Task: estimate the PBEsol result for NaK3Br4 [Cmmm].
Answer: average electronic part of the relative permittivity 2.694 and static refractive index n(0) averaged over directions 1.641

Q: What does PBEsol give for TaNb2AsP2 [Imm2]?
A: The GH is 110.6 GPa, the Young's modulus (Voigt–Reuss–Hill average) is 279.9 GPa, the νH is 0.265, the vL (polycrystal) is 6.312 km s⁻¹, the transverse sound velocity vt of the polycrystalline aggregate is 3.568 km s⁻¹ and the θD^el is 468.4 K.

Q: What does HSE06 give for In5Ge [Cmmm] (remark: doubtful: it relaxed to a cell whose proportions differ from the given one's by over 8%)?
A: The computed VBM–CBM gap is 0.00 eV.

Q: What does PBEsol give for Mg2VO3 [Immm]?
A: The magnetic moment per atom is 0.00 μ_B/atom.

Q: What does HSE06+D3 give for alpha-krypton(II) fluoride (under 2 GPa)?
A: The V/N is 17.3 Å3/atom.

Q: What does Stillinger-Weber (force field) give for HgZn4Te5 [I-4m2] (+1.2% shear strain between [100] and [001])?
A: The ΔE vs. the undeformed cell is 0.274 meV atom⁻¹ and the shearing stress is 0.240 GPa.

Q: What does EAM (force field) give for Mo3Co [Cmmm] (remark: doubtful: it relaxed to a cell whose proportions differ from the given one's by over 8%; without LO-TO splitting)?
A: The highest phonon wavenumber at q = 0 (without LO–TO splitting) is 281 cm^-1.

Q: What does r2SCAN+rVV10 give for Y2RuSi2 [P4/mbm]?
A: The V/N is 19.0 Å3/atom.

Q: What does LDA give for Li2Ga2SeTe3 [C2]?
A: The formation energy is -0.66 eV/atom.

Task: estimate the PBEsol result for Mg2Al3InO8 [Cm] (constrained to the Mg2Al3GaO8 lattice) (remark: without LO-TO splitting).
Answer: highest phonon wavenumber at q = 0 (without LO–TO splitting) 830 cm^-1

When KNbO3 (P4mm) is measured, the volume is 12.98 Å³/atom (diffraction).
Task: estimate the PET-MAD-S 1.6 (machine-learned potential) result for KNbO3 [R-3].
Answer: V/N 15.2 Å3/atom

Q: What does HSE12s give for PtCd3 [P4/mmm]?
A: The computed VBM–CBM gap is 0.00 eV.

Q: What does r²SCAN give for SrCa2LaNi [P4/mmm] (biaxial ε∥ = -1.5%, (100) plane)?
A: The lowest optical-branch frequency at the BZ center (negative for an imaginary mode) is 50.93 cm^-1.

Q: What does HSE06 give for Sc2CH2 [P-3m1] (biaxial ε∥ = +1%, (0001) plane)?
A: The computed VBM–CBM gap is 0.00 eV.

Task: estimate the PBEsol result for AlTi5 [P-6m2] (under 10 GPa).
Answer: V/N 15.4 Å3/atom

Task: estimate the MACE-MPA-0 (machine-learned potential) result for MgAu3B [Pm-3m] (remark: without LO-TO splitting).
Answer: highest phonon wavenumber at q = 0 (without LO–TO splitting) 368 cm^-1